First-principles data

[r2SCAN+rVV10] monoclinic PBrCl8 in #8: E_f = -0.51 eV per atom
[rev-vdW-DF2] rock-salt RbI in #225: E_f = -1.53 eV per atom [lab value: formation enthalpy -330 kJ/mol (298 K, thermochemical table)]
[r2SCAN+U] Cs2MnPdF6 in Fm-3m: D_calc = 5.48 g/cm3, formation energy ΔE_cp relative to the most competing phases = 65 meV per atom
[HSE06 hybrid DFT] trigonal NaAcSe2 in #164: theoretical VBM–CBM gap = 3.12 eV
[PBE+U] K2Mn3F12 in R-3m: position of the strongest infrared absorption line = 567 cm-1, maximum IR mode intensity = 2164 km/mol per formula unit, total integrated infrared absorption intensity per unit volume = 17.75 km/mol per Å³, strongest IR peak intensity normalized to the sum of all IR intensities = 47 %, ω_max(Γ) without LO-TO splitting = 639 cm-1
[r2SCAN meta-GGA] cubic PrMgZn2 in #225: V/N = 21.2 Å^3/atom
[r2SCAN+rVV10] orthorhombic Tl2Cd3Te4 in #72: theoretical VBM–CBM gap = 0.76 eV
[r2SCAN+rVV10] orthorhombic VCl2·H2O in #63: D_calc = 2.35 g/cm3, formation energy ΔE_cp relative to the most competing phases = 39 meV per atom, cohesive energy (E_coh) = 3.91 eV per atom
[r2SCAN+U] triclinic Rb4NiO5 in #2: V/N = 21.0 Å^3/atom
[r2SCAN meta-GGA] hexagonal GdZrNbB6 in #194: bulk modulus B_0 = 226 GPa
[r2SCAN meta-GGA] C14 TiCr2: E_f = 0.10 eV per atom
[r2SCAN meta-GGA] Hf3Os2Ge3 in Cmcm: V/N = 17.2 Å^3/atom
[r2SCAN+rVV10] tetragonal BaMn5Sb4 in #119: net magnetization = 0.50 μ_B/atom
[r2SCAN+rVV10] BaCu6Si2 in P4/mmm: V/N = 16.3 Å^3/atom
[r2SCAN meta-GGA] orthorhombic RbKGa2H4 in #38: V/N = 19.0 Å^3/atom
[r2SCAN meta-GGA] trigonal La2U2O9 in #164: theoretical VBM–CBM gap = 1.61 eV
[r2SCAN meta-GGA] orthorhombic CsOH in #36: E_f = -1.41 eV per atom [lab value: CsOH (Cmcm): formation enthalpy -97.2 kcal/mol (298 K)]
[r2SCAN+U+rVV10] CdCl2-type CoCl2 in #166: E_f = -1.06 eV per atom [lab value: formation enthalpy -313 kJ/mol (CdCl2 type)]
[BEEF-vdW] monoclinic Na2Co2SnSe5 in #5: V/N = 27.6 Å^3/atom
[DFT (PBE)] westerveldite (FeAs): magnetization μ_0M (PBE) = 0.00 T
[DFT (PBE)] cubic TaIr2Zn in #225: net magnetization = 0.00 μ_B/atom
[r2SCAN meta-GGA] cubic Ta2ReOs in #225: E_f = -0.43 eV per atom
[r2SCAN meta-GGA] trigonal Sc3Al2N4 in #164: bulk modulus B_0 = 184 GPa
[DFT (PBE)] hexagonal HfWC2 in #194: V/N = 11.3 Å^3/atom